Formula; Space group; System; Method; Remark; Result; experimental value
Si₈Ge₅CSn₂; #6; -; r2SCAN meta-GGA; -; "mean shortest distance from C to any other atom 1.995 Å; mean shortest distance from Ge to any other atom 2.397 Å"; -
MgScPtCu; F-43m; neutral Pt vacancy, 32-atom cell; r2SCAN meta-GGA; -; "mean radial shift ⟨Δr⟩ of the defect's first neighbours (negative if inward) -0.016 Å; maximum atomic displacement in the host lattice 0.055 Å"; -
B1 YN; -; -; WC; -; average volume per atom 14.3 Å³ per atom; volume 14.65 Å³/atom (diffraction)
CsKNa₂Te₂; #12; Pb substitutional on Na (Pb_{Na}), 1 out of 8; r2SCAN meta-GGA; -; substitutional energy 2.01 eV; -
Ti₅In₂Sb; #139; (100) slab, 8.3-Å-thick slab; GGA-PBEsol; -; DOS near EF (about ±0.2 eV) 1.096 states/eV per atom; -
Bi₂AsS; #166; -; PET-OMat-S (machine-learned potential); -; "arithmetic mean of the Voigt and Reuss shear moduli 15.09 GPa; VRH-averaged elastic modulus E 41.67 GPa; C11 78.71 GPa; C12 31.66 GPa; C13 61.27 GPa; C33 98.55 GPa"; -
SrZrGe₂O₇; #5; Sb substitutional on Ge (Sb_{Ge}), 1 out of 6; r2SCAN+D3(BJ); -; "total spin moment ms of the cell 1 μB; highest spin moment of any atom 0.179 μB"; -
Cd3Zn2S2Se3; Cm; -; GGA-PBEsol; -; "calculated widest gap in the density of states around EF 0.555 eV; calculated highest occupied to lowest unoccupied eigenvalue gap 0.555 eV"; -
KSr₂InBr₆; #146; neutral Sr monovacancy (V_{Sr}) (site 1 of 2), 30 atoms per supercell; AM05; -; "calculated widest gap in the density of states around EF 1.852 eV; calculated highest occupied to lowest unoccupied eigenvalue gap 1.852 eV"; -
SrP₃; #12; As substitutional on P (As_{P}) (site 2 of 4), 1 out of 24; MACE-MPA-0+D3(BJ) (machine-learned potential); -; substitutional energy 0.22 eV; -
Mg₃SeTe₂; #9; (010) slab, 13.3-Å-thick slab; r2SCAN meta-GGA; -; electron affinity 3.01 eV; -
CsHgAlF6; P312; neutral F interstitial, 27-atom cell; DD-RSH-CAM; -; "calculated highest occupied to lowest unoccupied eigenvalue gap 5.817 eV; total spin moment ms of the cell 1 μB; highest spin moment of any atom 0.740 μB"; -
CaCu₂Al; #160; (112̄0) slab, 4.2-Å-thick slab; rev-vdW-DF2; -; WF 3.86 eV; -
Sc₄AsSb₃; #65; neutral H in an interstitial position (Hᵢ), 32 atoms per supercell; DFT-LDA; doubtful: the average over energy may be far from the value at the Fermi level itself, and can even change the other way; DOS near EF (about ±0.4 eV) 0.243 states/eV per atom; -
ZrGeSeTe₃; #36; free-standing 2D crystal, 2-layer-thick film; r2SCAN+D3(BJ); -; calculated lowest direct band-gap energy E_dir 1.034 eV; -
NiAs-type PtSn; -; -; HISS; -; DOS near EF (about ±0.4 eV) 0.259 states/eV per atom; -